{"formula": "(1 0 0) A15 Cr3Si surface", "case": "Cr2Si termination above Cr", "xc": "r²SCAN", "E_vac − EF [eV]": 4.80, "expt.": "Cr3Si (phase not stated): work function 3.23 eV (1400 K, thermionic emission)"}
{"formula": "(0 0 1) orthorhombic ordered Hf1.5Zr0.5Ga surface", "sg": "Fmm2", "case": "2 Hf termination above Hf", "xc": "r²SCAN", "E_vac − EF [eV]": 3.53}
{"formula": "(0 0 1) orthorhombic Al2Fe3Si4 surface", "sg": "Cmcm", "case": "Si termination above Si", "xc": "r²SCAN", "E_vac − EF [eV]": 4.58}
{"formula": "(1 3 1) orthorhombic V4TaB6 surface", "sg": "Cmmm", "case": "B termination above VB2", "xc": "r²SCAN", "E_vac − EF [eV]": 4.65}
{"formula": "(0 0 1) orthorhombic CoTiAs surface", "sg": "Pnma", "case": "Co termination above As", "xc": "r²SCAN", "E_vac − EF [eV]": 4.26}
{"formula": "(10-10) hexagonal Sc3O surface", "sg": "P63/mcm", "case": "ScO termination above Sc", "xc": "r²SCAN", "E_vac − EF [eV]": 3.03}
{"formula": "(0 1 1) orthorhombic Al2Ba3Si2 surface", "sg": "Immm", "case": "a half layer of Ba termination above Ba and Si", "xc": "r²SCAN", "E_vac − EF [eV]": 2.07}
{"formula": "YAg2CuF8", "sg": "P-1", "case": "(011) surface, ending in half a plane of Cu over F", "xc": "r²SCAN", "E_vac − EF [eV]": 7.08}
{"formula": "RhIn2", "sg": "P4/mmm", "case": "(100) surface, ending in half a plane of In over RhIn", "xc": "r²SCAN", "E_vac − EF [eV]": 4.17}
{"formula": "MgZr3N4", "sg": "I4/mmm", "case": "(101) surface, ending in ZrN over MgN", "xc": "r²SCAN", "E_vac − EF [eV]": 2.17}
{"formula": "(1 1 1) full-Heusler TiRu2Ge surface", "case": "a half layer of Ru termination above Ge", "xc": "r²SCAN", "E_vac − EF [eV]": 4.56}
{"formula": "(10-12) AlZr3C2 MAX phase surface", "case": "a half layer of Al2C2 termination above Zr", "xc": "r²SCAN", "E_vac − EF [eV]": 3.95}
{"formula": "(1 1 0) cubic Ni surface", "sg": "Fm-3m", "case": "a half layer of Ni termination above Ni", "xc": "r²SCAN", "E_vac − EF [eV]": 4.45, "expt.": "work function 5.04 eV (fcc, single crystal, (110) face, photoemission)"}
{"formula": "(1 1 0) cubic AgTe3 surface", "sg": "Im-3m", "case": "2 Te termination above AgTe", "xc": "r2SCAN+rVV10", "E_vac − EF [eV]": 4.99}
{"formula": "(0 0 1) tetragonal GaMgN surface", "sg": "P4/nmm", "case": "Mg termination above N", "xc": "r²SCAN", "E_vac − EF [eV]": 2.64}
{"formula": "(2 1 0) cubic ordered AlSb0.75As0.25 surface", "sg": "P-43m", "case": "a half layer of Al termination above 2 Sb", "xc": "r2SCAN+rVV10", "E_vac − EF [eV]": 4.61}
{"formula": "(10-10) hexagonal AgYbSi surface", "sg": "P-62m", "case": "Ag termination above Si", "xc": "r²SCAN", "E_vac − EF [eV]": 4.23}
{"formula": "(01-12) rhombohedral Fe7Ta6 surface", "sg": "R-3m", "case": "Ta termination above Fe and Ta2Fe2", "xc": "r²SCAN", "E_vac − EF [eV]": 4.29}
{"formula": "(1 1 1) cubic V3Si surface", "case": "a half layer of V termination above Si", "xc": "r²SCAN", "E_vac − EF [eV]": 3.95, "expt.": "V3Si (A15 (beta-tungsten structure), Pm-3n): work function 4.4 eV ((001) face, previous measurement quoted)"}
{"formula": "(11-21) hexagonal SnPdEr surface", "sg": "P-62m", "case": "2 Pd termination above 2 Er", "xc": "r²SCAN", "E_vac − EF [eV]": 3.67}
{"formula": "(11-20) hexagonal InPdTb surface", "sg": "P-62m", "case": "In termination above 2 Tb", "xc": "r²SCAN", "E_vac − EF [eV]": 3.37}
{"formula": "(1 0 1) tetragonal PdIr3Ba2Sb4 surface", "sg": "P-4m2", "case": "a half layer of Ba termination above IrSb", "xc": "r²SCAN", "E_vac − EF [eV]": 2.60}
{"formula": "(0001) hexagonal Ni2Ge surface", "sg": "P63/mmc", "case": "NiGe termination above Ni", "xc": "r²SCAN", "E_vac − EF [eV]": 4.59}
{"formula": "(1 0 0) Heusler AlMnAu2 surface", "case": "a half layer of MnAl termination above 2 Au", "xc": "r²SCAN", "E_vac − EF [eV]": 4.22}
{"formula": "V6MoMn", "sg": "P4/mmm", "case": "(101) surface, ending in half a plane of V over 2 V and MoMn", "xc": "r²SCAN", "E_vac − EF [eV]": 3.72}
{"formula": "Mg2NiCu3", "sg": "R-3m", "case": "(01-12) surface, ending in half a plane of Mg over 2 Cu", "xc": "r²SCAN", "E_vac − EF [eV]": 3.93}
{"formula": "(0 0 1) orthorhombic Tl5Sm3 surface", "sg": "Cmcm", "case": "Tl termination above 2 Sm", "xc": "r²SCAN", "E_vac − EF [eV]": 3.60}
{"formula": "(0 0 1) tetragonal MnCoS2 surface", "sg": "P-4m2", "case": "S termination above CoMn", "xc": "r2SCAN+rVV10", "E_vac − EF [eV]": 5.30}
{"formula": "(0 0 1) tetragonal Al2NiCo surface", "sg": "P4/mmm", "case": "a half layer of Ni termination above Al", "xc": "r²SCAN", "E_vac − EF [eV]": 4.25}
{"formula": "(1 0 0) tetragonal PtCrTi2 surface", "sg": "P4/mmm", "case": "2 Ti termination above CrPt", "xc": "r²SCAN", "E_vac − EF [eV]": 3.70}
{"formula": "Ba5Al5Si", "sg": "P-6m2", "case": "(10-11) surface, ending in Al over Ba", "xc": "r²SCAN", "E_vac − EF [eV]": 2.30}
{"formula": "(1 1 0) L12 Rh3Hf surface", "case": "2 Rh termination above HfRh", "xc": "r²SCAN", "E_vac − EF [eV]": 4.37}